DFT results

Calculations on LuSc3GaN5 [R3m] with DFT-PBEsol (remark: doubtful) yield a directionally averaged lattice thermal conductivity κ_L at 300 K of 6.997 W/(m K), an in-plane (⊥ c) lattice thermal conductivity at 300 K of 8.498 W/(m K), a κ_ph ∥ c at 300 K of 3.996 W/(m K) and an isotopically pure lattice thermal conductivity κ_pure at 300 K, averaged over x, y and z of 7.017 W/(m K).

Calculations on Hf2MoN3 [Immm] with DFT-PBEsol (remark: without LO-TO splitting) yield a highest optical phonon frequency at Γ of 549 cm⁻¹.

With DFT (LDA), we obtain for ordered Pd2Ge0.5Si0.5 [P4/mmm] a V/N of 15.3 Å³ per atom.

With SevenNet-0 (machine-learned potential), we obtain for MgZnSi2O6 [I222] a compression modulus of 121 GPa.

With PBEsol+SOC, we obtain for Fe2Co [P-3m1] a magnetic moment per atom of 2.29 μB/atom.

Calculations on Hf2Zr2Se4STe3 [Pm] with rVV10 (remark: doubtful: the cell and its end members may not have kept one structure) yield a mixing energy relative to Hf2Zr2S5Te3 and Hf2Zr2Se5Te3 in the Pm structure of 1.149 meV per atom.

Calculations on L11 CuNi with EAM (force field) yield a V/N of 11.3 Å³ per atom.

Calculations on Cd2SnSSe2 [P3m1] with LAK yield a conduction-band effective mass of 0.71 m_e.

With DFT-PBEsol, we obtain for NaLi3B2F10 [C2/m] (+1% (001) biaxial strain, out-of-plane dimension fixed) a lowest q = 0 optical phonon frequency ν_opt (minus sign if imaginary) of -71.34 cm⁻¹.

Calculations on NaHS [I4/m] with DFT (r2SCAN) yield a calculated energy band gap of 3.50 eV.

Calculations on ordered Sn0.5Ge0.5 [P3m1] ((11-20) in-plane biaxial strain of -0.75%) with DFT-PBEsol yield a V/N of 28.3 Å³ per atom.

With r2SCAN+rVV10, we obtain for ZrIrAl [P63/mmc] an electronic DOS in a window of about ±0.2 eV centered on the Fermi energy of 0.410 states/eV per atom.

With PET-OMAD-S (machine-learned potential), we obtain for In2Al3N5 [R-3m] (-1% uniaxial strain along [11-20]) a directionally averaged lattice thermal conductivity κ_L at 300 K of 10.20 W/(m K), an in-plane (⊥ c) lattice thermal conductivity at 300 K of 11.76 W/(m K), a κ_ph ∥ c at 300 K of 7.063 W/(m K) and an isotopically pure lattice thermal conductivity κ_pure at 300 K, averaged over x, y and z of 10.21 W/(m K).

With AM05, we obtain for Ca2SF2 [P-3m1] (+4.5% shear, axes [0001] and [1-100]) a lowest q = 0 optical phonon frequency ν_opt (minus sign if imaginary) of 148.7 cm⁻¹.

With DFT-PBEsol, we obtain for KAcTe2 [P63/mmc] (remark: without LO-TO splitting) a highest optical phonon frequency at Γ of 142 cm⁻¹.

With optB88-vdW, we obtain for PbSnSe2 [R3m] (remark: without LO-TO splitting) a highest optical phonon frequency at Γ of 155 cm⁻¹.

Calculations on VAg2 [P6/mmm] with DFT (r2SCAN) (remark: not the ground state; doubtful) yield a basal-plane ρλ of 39.73 10⁻¹⁶ Ω m² and a c-axis resistivity scaling figure of merit (ρ_0λ) of 10.14 10⁻¹⁶ Ω m².

Calculations on WRu2Cu [P4/mmm] with mBEEF yield an electronic DOS in a window of about ±0.2 eV centered on the Fermi energy of 1.138 states/eV per atom and a mean magnitude of the group velocity on the Fermi surface of 3.931 10⁵ m/s.

Calculations on Pb2GeTe2F2 [P-4m2] with PBEsol+SOC yield a lowest q = 0 optical phonon frequency ν_opt (minus sign if imaginary) of 14.36 cm⁻¹.

With rVV10, we obtain for TaPtSe3Te [Cm] ((100) in-plane biaxial strain of -1.2%) (remark: without LO-TO splitting) a highest optical phonon frequency at Γ of 247 cm⁻¹.

With PBEsol+DMFT, we obtain for SrTiO3 [R-3] a largest long-lived d-shell local moment in the paramagnetic state of 0.010 μB and an instantaneous d-shell moment (maximum over sites) of 1.165 μB.

Calculations on In2BP3 [I-4m2] with DFT-PBEsol yield a C33 of 155.3 GPa, a C44 of 48.71 GPa, a polycrystalline Poisson's ratio ν (Hill average) of 0.297, a hardness (Vickers, empirical estimate) of 6.088 GPa, a longitudinal sound velocity v_l (polycrystalline) of 5.505 km s⁻¹ and a speed of sound (shear waves, polycrystal) of 2.958 km s⁻¹.

Calculations on gamma-InSe (4 GPa) with DFT (LDA) yield a calculated E_g (direct) of 0.328 eV. Experiment gives InSe (rhombohedral, R3m) at ambient pressure a smallest direct gap of 1.35 eV.

With DFT-PBEsol, we obtain for Y6In3PN2 [C2/m] a compression modulus of 79 GPa.

Calculations on InGa3Se4I4 [P1] with GW (G0W0@r2SCAN) yield a calculated energy band gap of 2.77 eV.

With DFT-PBEsol, we obtain for ordered Ru2Ge0.5Si0.5 [P4/mmm] a lowest q = 0 optical phonon frequency ν_opt (minus sign if imaginary) of 91.83 cm⁻¹.

With r2SCAN50, we obtain for ordered Cd0.625Hg0.375S [P3m1] ((0001) in-plane biaxial strain of -1%) a calculated E_g (direct) of 3.673 eV.

Calculations on ordered PdIn0.5Al0.5 [P4/mmm] with DFT (r2SCAN) yield an electrical resistivity at 300 K of 8.6 micro-ohm cm.

With DFT-PBEsol, we obtain for ZrTi3C2S2 [P3m1] an electronic DOS in a window of about ±0.2 eV centered on the Fermi energy of 0.241 states/eV per atom, a shear modulus (VRH average) of 139.3 GPa, a VRH-averaged elastic modulus E of 335.8 GPa, a C11 of 344.0 GPa, a C12 of 96.29 GPa and a C13 of 115.8 GPa.

With SevenNet-0+D3(BJ) (machine-learned potential), we obtain for RbNaCdS2 [I-4m2] a compression modulus of 25 GPa.

Calculations on NiAs-type TiS with SevenNet-0 (machine-learned potential) yield a V/N of 14.9 Å³ per atom. Measurements on it find a volume of 15.18 Å³/atom (diffraction).

Calculations on LaPtCu4 [P-6m2] with DFT (r2SCAN) yield a crystallographic density D_x of 10.05 g cm⁻³, an average distance from each atom to its closest neighbor of 2.620 Å, a lattice constant a of 5.182 Å, a c-axis lattice parameter of 4.177 Å and an average of the 18 shortest interatomic distances from the La site of 3.216 Å.